Computed values

AM05 gives FeNi2 (Fd-3m, #227) a volume per atom of 11 Å^3/atom. PET-OMat-S (machine-learned potential) gives rutile CrO2 (P42/mnm, #136) a volume per atom of 10 Å^3/atom. Measurements on CrO2 (P42/mnm) find a volume of 9.50 Å³/atom (diffraction). MACE-MPA-0 (machine-learned potential) gives FeCoPtPd (Pmmm, #47) a volume per atom of 14 Å^3/atom. WC predicts that Li2Ta2P3Cl3 (Amm2) has a volume per atom of 18 Å^3/atom. PBEsol gives BBiO4 (I-4) a volume per atom of 14 Å^3/atom. PBE gives cubic SrTiO3 (Pm-3m) a volume per atom of 12 Å^3/atom. Measurements on it find a volume of 11.91 Å³/atom (diffraction). r²SCAN gives ordered In0.5Al0.5Bi (R-3m, #166) a volume per atom of 28 Å^3/atom. PBEsol gives PbSnSeTe (R3m, #160) ((0001) in-plane biaxial strain of -1.2%) a volume per atom of 29 Å^3/atom. LDA predicts that SnGeSi2O8 (Pm, #6) ((010) in-plane biaxial strain of -1%) has a volume per atom of 9 Å^3/atom. r2SCAN+rVV10 gives AlB2N3 (R32, #155) (pressure: 1 GPa) a volume per atom of 10 Å^3/atom. PBEsol gives PtCo3Ge2Si2 (Pm, #6) (ε_[001] = -1%, uniaxial) a volume per atom of 13 Å^3/atom. r2SCAN+D3(BJ) predicts that SnPtSSe3 (P3m1, #156) has a volume per atom of 23 Å^3/atom. PET-OMat-S (machine-learned potential) gives anatase-type SnO2 (I41/amd) (+2% uniaxial strain along [001]) a volume per atom of 14 Å^3/atom. Measurements on unstrained SnO2 (P42/mnm) find a volume of 11.91 Å³/atom (diffraction). PBEsol predicts that LiGaVS4 (Imma, #74) ((100) in-plane biaxial strain of +3%) has a volume per atom of 18 Å^3/atom. PBE predicts that LuYSn6 (P4/mmm) has a volume per atom of 26 Å^3/atom. EAM (force field) gives WMo2Al (Ama2, #40) (ε_[001] = -1.2%, uniaxial) a volume per atom of 16 Å^3/atom.